First-principles data

Formula	Symmetry	System	Theory	Remark	Result	observed
In₃GaAl₂As₆	P3m1	-	GFN1-xTB (tight binding)	without LO-TO splitting	highest-frequency Γ mode without LO–TO splitting 346 cm-1	-
Ge₂SbAlTe₅	P3m1	-	rVV10	-	N(E) within ~0.4 eV of EF 0.208 states/eV per atom	-
SiO₂ (silicon(IV) oxide)	Fddd	under uniaxial strain of +1.2% in the [001] direction	DFT-PBEsol	-	atomic volume 13.9 Å3/atom	unstrained SiO2 (P3221): volume = 12.54 Å³/atom (diffraction)
GeBi4Te7	P-3m1	at 3 GPa	rev-vdW-DF2	-	hole conductivity effective mass (directional harmonic mean) 0.042 m0	-